At the SCAN+rVV10 level, InSH (space group Pm) shows a hole mass (harmonic mean over directions) of 2.481 m_e.
According to r2SCAN, Gd2HgPtAl8Ge4 (space group C2/m) has a formation energy of -0.51 eV/atom.
At the r2SCAN level, Sc3Rh4Zn (space group R-3m) shows a density of states within about 0.2 eV of the Fermi level of 0.283 states/eV per atom.
At the r2SCAN+D3(BJ) level, LiH3O2 (space group C2/m) shows a volume of 7.1 Å³/atom. In the lab, it shows a volume of 7.59 Å³/atom (diffraction).
At the PBEsol level, RbLiHgTe2 (space group I-4m2) (on the lattice of CsLiHgTe2) shows a mean distance to the nearest neighbour of 3.077 Å and a mean distance from the Rb site to its 8 nearest neighbours of 3.886 Å.
According to MGGAC, GeBiTe3 (space group R-3) has a calculated smallest direct gap of 1.262 eV.
At the rMS-RPBEl level, Hf2TaCo9 (space group R-3m) (+2.25% biaxial strain in the (0001) plane, other dimensions held) shows a density of states within about 0.4 eV of the Fermi level of 1.423 states/eV per atom.
According to PBEsol, Cd2Be2SSe3 (space group P3m1) has a calculated band gap of 1.07 eV.
According to r2SCAN, VMo2Si3C6 (space group P3m1) (+2% uniaxial strain along [1-100]) has a mean transverse strain of -0.510 %.
According to HSE06, Ca2Rh2Zn (space group Immm) has a density of states within about 0.2 eV of the Fermi level of 0.263 states/eV per atom.
At the PBEsol+U level, R-phase BiFeO3 (+5.4% shear strain between [0001] and [11-20]) shows a calculated smallest direct gap of 2.329 eV.
At the r2SCAN+D3(BJ) level, SbOBr (space group P4/nmm) shows a hole mass (harmonic mean over directions) of 0.727 m_e.
At the PBEsol level, Ca2Nb2O7 (space group P21) shows a formation energy of -3.01 eV/atom. Experiment gives it a formation enthalpy of -3346 kJ/mol (298.15 K).
According to r2SCAN, GaAl4P2As3 (space group I-4m2) (remark: doubtful) has a mean electron effective mass of 0.33 m_e.
According to r2SCAN, TiNi2Ga (space group P4/mmm) (+1.6% biaxial strain in the (001) plane) has a lattice constant a of 3.070 Å, a lattice constant c of 5.486 Å, a density of 7.546 g/cm³, a mean distance to the nearest neighbour of 2.562 Å, a shortest distance from Ni to its first shell of neighbours of 2.555 Å and a longest distance from Ni to its first shell of neighbours of 3.070 Å.
At the PBEsol level, a sheet of WMoO6 (+0.8% biaxial strain in its plane) shows a calculated smallest direct gap of 2.267 eV.
According to PBEsol+SOC, Mn3Pb (space group P63/mmc) (at 2 GPa) has a density of states within about 0.2 eV of the Fermi level of 1.031 states/eV per atom, a largest spin moment on one atom of 3.437 μB and a largest orbital moment on one atom, in size of 0.019 μB.
According to r2SCAN+SOC, SrAg3 (space group Pmmn) has a volume of 24.3 Å³/atom.
According to PET-OMAD-S (machine-learned potential), Sr2Mg2SiGe (space group P21/m) has a volume of 25.3 Å³/atom.
At the PBEsol level, Pb2MgZnS4 (space group Pmmm) shows a density of states within about 0.2 eV of the Fermi level of 0.148 states/eV per atom.
At the HSE06 level, V2Sb (space group I4/mmm) (remark: doubtful: it includes the strain energy of another functional's geometry) shows a formation energy of -0.14 eV/atom.
At the HISS level, Ca4Ni4Si3Ge (space group R3) (+1.5% biaxial strain in the (0001) plane) shows a density of states within about 0.4 eV of the Fermi level of 0.226 states/eV per atom, an energy relative to the unstrained cell of 3.699 meV/atom and a mean in-plane stress, positive in tension of 2.010 GPa.
According to r2SCAN+rVV10, C4H5NO4S (space group P-1) (+1% biaxial strain in the (100) plane) has a calculated band gap of 3.93 eV.
According to PBEsol, WSi3C4 (space group R3m) has a density of states within about 0.2 eV of the Fermi level of 0.224 states/eV per atom.